Within MACE-MPA-0+D3(BJ) (machine-learned potential), AlInO3 [R3c, No. 161] (-2% (10-10) biaxial strain) is found to have an average volume per atom of 10.1 Å3/atom. BiBr2Pb4Sb [P2/m, No. 10] was studied in PBEsol, where its average volume per atom equals 32.9 Å3/atom. BiCa2MnO6 [C2/m, No. 12] was studied in PBEsol, where its average volume per atom equals 12.3 Å3/atom. Within SevenNet-0 (machine-learned potential), Mo2NTi [P63/mmc, No. 194] is found to have an average volume per atom of 13.1 Å3/atom. Within rev-vdW-DF2, ordered W0.5Mo0.5S0.5Se1.5 [P21/m, No. 11] (pressurized to 0.5 GPa) is found to have an average volume per atom of 19.7 Å3/atom. Within rev-vdW-DF2, SnTe2Zn [P63mc, No. 186] is found to have an average volume per atom of 33.5 Å3/atom. Within rVV10, ordered Hf0.8Ti0.2SSe [P3m1, No. 156] is found to have an average volume per atom of 23.7 Å3/atom. Experiment gives unstrained C10H10O2S2 (C2/c) a volume of 10.54 Å³/atom (153 K, diffraction). C10H10O2S2 [C2/c, No. 15] (-0.75% (010) biaxial strain) was studied in r2SCAN+D3(BJ), where its average volume per atom equals 10.1 Å3/atom. Al2Ru [I4/mmm, No. 139] (+0.75% (100) biaxial strain) was studied in AM05, where its average volume per atom equals 13.8 Å3/atom. Within r2SCAN, Co4IrPtNi2Al8 [Fmm2] is found to have an average volume per atom of 12.2 Å3/atom. Within PBEsol, BGa2In3N6 [P3m1, No. 156] is found to have an average volume per atom of 12.5 Å3/atom. PdSi2Zr2 [Immm, No. 71] was studied in PBEsol, where its average volume per atom equals 16.6 Å3/atom. Within LDA, BiC2Cl4N3 [Cmcm, No. 63] is found to have an average volume per atom of 18.9 Å3/atom. When unstrained SiO2 (P3221) is measured, the volume is 12.58 Å³/atom (298 K, diffraction). Within MACE-MPA-0 (machine-learned potential), silica (SiO2) [I41/amd, No. 141] (+0.5% uniaxial deformation along [100]) is found to have an average volume per atom of 20.5 Å3/atom. Within HSE06, BiP3Y4 [Pm-3m, No. 221] is found to have an average volume per atom of 24.9 Å3/atom. GaTiZnZr [I-4m2, No. 119] (-1.2% (001) biaxial strain) was studied in LDA, where its average volume per atom equals 15.8 Å3/atom. Within MACE-MPA-0 (machine-learned potential), NbSTe [Imma, No. 74] is found to have an average volume per atom of 23.3 Å3/atom. ordered SrHf0.5Ti0.5O3 [P4/mmm, No. 123] (pressurized to 5 GPa) was studied in r2SCAN, where its average volume per atom equals 12.6 Å3/atom. As measured, S (Fddd) at ambient pressure has a volume of 25.76 Å³/atom (298 K, diffraction). sulfur (S) [C2/m, No. 12] (pressurized to 2 GPa) was studied in r2SCAN+D3(BJ), where its average volume per atom equals 21.4 Å3/atom. Within HSE06, LaCu3O4 [Pm-3n] is found to have an average volume per atom of 11.9 Å3/atom. TiWCSi [R3m] (+2.4% biaxial strain in the (0001) plane) was studied in r2SCAN, where its average volume per atom equals 13.3 Å3/atom. Within LDA, CSi4 [I-4m2] is found to have an average volume per atom of 15.2 Å3/atom. Within PBEsol, Pd3Ag2 [P4/mmm] (+2% biaxial strain in the (001) plane) is found to have an average volume per atom of 15.5 Å3/atom. Cl6HfRu [P-31m, No. 162] was studied in r2SCAN+rVV10, where its average volume per atom equals 24.0 Å3/atom.